First-principles data

crystal; space group; system; experimental value; functional; computed minimum direct band gap [eV]
norsethite BaMgC2O6; R-3c; -; -; revPBE; 4.572
W2Se3Te; P3m1; -; -; HSE06; 1.627
rhombohedral Zn2HfGeO6; R3; -; -; HSE06@PBE; 4.988
tetragonal InGa4N5; I-4m2; -; InGa4N5 (alloy, P63mc): band gap = 2.66 eV (film, 45 nm, band-edge photoluminescence peak); revPBE+D3(BJ); 0.988
As4Se4BrClI2; -; two-dimensional crystal, +0.75% uniaxial strain along a shortest lattice vector; -; HSEsol; 2.031
rhombohedral AlBN2; R3m; +0.5% uniaxial strain along [0001]; -; HSE06@PBE; 5.345
TlI-type SnS; -; +2.4% uniaxial strain along [001]; unstrained SnS (alpha-SnS, orthorhombic Pnma): smallest direct gap = 1.3 eV (single crystal, 300 K, spectroscopic ellipsometry); HSE06@PBE; 1.091
orthorhombic PbSnSSe; Amm2; -1% uniaxial strain along [100]; -; HSE06@PBE; 1.099
Ga4AlBN6; Cm; -; -; WC; 2.553
rock-salt SrTe; -; +0.8% biaxial strain in the (001) plane; unstrained SrTe (Fm-3m): smallest direct gap = 3.6 eV (optical spectroscopy); GW (G₀W₀@PBE); 3.518
monoclinic Hf3SiO8; P2/m; at 4 GPa; -; HSE06@PBE; 4.931
monoclinic LuTaO4; P21; -; -; MS2; 3.541
monoclinic Sn4S5Se3; Cm; +1.6% uniaxial strain along [100], other dimensions held; unstrained SnS1.25Se0.75 (alloy, P-3m1): optical gap = 1.71 eV (300 K, piezoreflectance); HSE06@PBE; 1.230
tetragonal ZrO2; -; +2.4% uniaxial strain along [001], other dimensions held; ZrO2 (tetragonal, P42/nmc): smallest direct gap = 5.87 eV (film, nanostructure, 5 nm layers in Al2O3 nanolaminate, Al2O3 absorption subtracted, optical transmission and reflection); RPBE; 4.055
orthorhombic GeSiO4; Cmmm; +1.5% uniaxial strain along [100]; -; GW (G₀W₀@PBE); 4.954
monoclinic GeSi2N4; Pm; +2% uniaxial strain along [010]; -; HSE06+D3(BJ); 5.411
tetragonal PbZrO3; P4mm; -; -; LDA; 2.577
CaCd2Zn3O6; P3m1; -; -; PBE; 0.471
orthorhombic InAlPSb; Pmm2; -; -; revPBE+D3(BJ); 0.379
rhombohedral MgCdSiGeO6; R3; +1.5% biaxial strain in the (0001) plane; -; HSE06@PBE; 4.275
rhombohedral InGaO3; R3c; -; InGaO3 (β-Ga2O3 type, C2/m): band gap = 3.3 eV (approximate); PBE0@PBE; 3.772
orthorhombic InGaAlP3; Imm2; +2% biaxial strain in the (001) plane, other dimensions held; -; LDA; 0.955
monoclinic YLuSi2O7; C2; +2% uniaxial strain along [001]; -; HSE06@PBE; 6.825
tetragonal Ba2AlTaO6; P4/mmm; -; -; HSE06@PBE; 3.175
orthorhombic Lu3La3Ga2O10; Fmm2; -; -; PBEsol; 0.827
trigonal Al2PAs; P3m1; -; -; GW (G₀W₀@PBE); 2.888
AlInGa2As4; P-4m2; -0.75% uniaxial strain along [110]; -; HSE06@PBE; 1.072
rhombohedral B2AsSb; R3m; -; -; LAK; 1.798
trigonal SrBa2F6; P-3m1; +1.12% shear strain between [0001] and [11-20]; -; optB88-vdW; 6.723
cubic InP; F-43m; +1% biaxial strain in the (001) plane; unstrained InP (cubic (-43m), F-43m): band gap = 1.35 eV; HSE06@PBE; 0.951
orthorhombic KAgAlF5; Pmmm; +3.38% shear strain between [001] and [100]; -; GW (G₀W₀@PBE); 7.003
cubic RbAu; Pm-3m; on the lattice of CsAu; -; PBEsol; 1.795